{"formula": "Cs2TaOBrCl4", "sg": "I4mm", "xc": "r²SCAN+D3(BJ)-ATM", "volume [Å³/atom]": 31}
{"formula": "Cd3HgSb4As4", "sg": "R3m", "case": "+3% biaxial strain in the (0001) plane", "xc": "CHGNet 0.3.0 (machine-learned potential)", "remark": "doubtful: it relaxed to a cell whose proportions differ from the given one's by over 8%", "volume [Å³/atom]": 28}
{"formula": "BaMgPt2In", "sg": "F222", "xc": "mBEEF", "volume [Å³/atom]": 23}
{"formula": "LiNbRhIn", "sg": "F-43m", "xc": "DFT-PBEsol", "volume [Å³/atom]": 15}
{"formula": "AgAlSe2", "sg": "P63/mmc", "measured": "AgAlSe2 (I-42d): volume 23.83 Å³/atom (diffraction)", "xc": "DFT-r2SCAN", "volume [Å³/atom]": 23}
{"formula": "CdHg3Se3Te", "sg": "R3m", "xc": "DFT (LDA)", "volume [Å³/atom]": 29}
{"formula": "B3N2As", "sg": "P3m1", "case": "at 6 GPa", "xc": "LAK", "volume [Å³/atom]": 8}
{"formula": "NaSbSe2", "sg": "R-3m", "case": "+0.75% biaxial strain in the (11-20) plane", "xc": "Hartree-Fock", "volume [Å³/atom]": 28}
{"formula": "ordered Zr0.75Ti0.25F2", "sg": "R3m", "xc": "rVV10", "volume [Å³/atom]": 14}
{"formula": "K2MgCl2I2", "sg": "I4/mmm", "xc": "r²SCAN+D4", "volume [Å³/atom]": 31}
{"formula": "K2PtS2", "sg": "Immm", "measured": "volume 23.82 Å³/atom (diffraction)", "xc": "DFT-r2SCAN", "volume [Å³/atom]": 24}
{"formula": "SrCu2SiS3Se", "sg": "P1", "case": "+0.8% biaxial strain in the (001) plane", "xc": "DFT-PBEsol", "volume [Å³/atom]": 21}
{"formula": "Rb2Ra2O3", "sg": "C2/m", "xc": "DFT (LDA)", "volume [Å³/atom]": 25}
{"formula": "L10 VIr", "measured": "volume 13.79 Å³/atom (diffraction)", "xc": "SCAN", "volume [Å³/atom]": 13}
{"formula": "In2GaAl3Sb6", "sg": "P3m1", "xc": "PET-OMat-S (machine-learned potential)", "volume [Å³/atom]": 32}
{"formula": "In2GaAs2Sb", "sg": "P3m1", "case": "-1.6% uniaxial strain along [0001]", "xc": "r²SCAN+SOC", "volume [Å³/atom]": 28}
{"formula": "Al2B5N6P", "sg": "R3m", "xc": "r²SCAN+SOC", "volume [Å³/atom]": 8}
{"formula": "HfTeF2", "sg": "R3m", "xc": "DFT-r2SCAN", "volume [Å³/atom]": 16}
{"formula": "Ce2O2Se", "sg": "P-3m1", "xc": "SOGGA", "volume [Å³/atom]": 18}
{"formula": "MgH2", "sg": "Fm-3m", "measured": "MgH2 (P42/mnm): volume 10.27 Å³/atom (diffraction)", "xc": "PET-OMAD-S (machine-learned potential)", "volume [Å³/atom]": 9}
{"formula": "CsZnSb", "sg": "P-6m2", "xc": "DFT-PBEsol", "volume [Å³/atom]": 35}
{"formula": "Ta3As5", "sg": "Cmcm", "xc": "MS-B86bl", "volume [Å³/atom]": 19}
{"formula": "Cd3InGa2P3Se3", "sg": "Cm", "xc": "DFT-PBEsol", "volume [Å³/atom]": 25}
{"formula": "Hf3S5Se", "sg": "Cm", "xc": "r²SCAN+D3(BJ)", "volume [Å³/atom]": 23}
{"formula": "Mg3CuAg2", "sg": "P4/mmm", "xc": "DFT-r2SCAN", "volume [Å³/atom]": 17}
{"formula": "Sc2GaN3", "sg": "I4/mmm", "case": "+2% biaxial strain in the (001) plane", "xc": "DFT-HSE06", "volume [Å³/atom]": 11}
{"formula": "BaLu2O4", "sg": "Fd-3m", "xc": "AM05", "volume [Å³/atom]": 17}
{"formula": "PbSbO2I", "sg": "P21/m", "xc": "DFT (LDA)", "volume [Å³/atom]": 23}
{"formula": "CaMg3PAsI2", "sg": "Pm", "xc": "DFT (LDA)", "volume [Å³/atom]": 25}
{"formula": "In3GaAsPSb2", "sg": "Cm", "case": "-0.5% biaxial strain in the (001) plane", "xc": "DFT (LDA)", "volume [Å³/atom]": 28}
{"formula": "ZrPd2", "sg": "I4/mmm", "xc": "DFT-r2SCAN", "volume [Å³/atom]": 17}
{"formula": "antiperovskite Lu3AlC", "sg": "Pm-3m", "xc": "SCAN+rVV10", "volume [Å³/atom]": 21}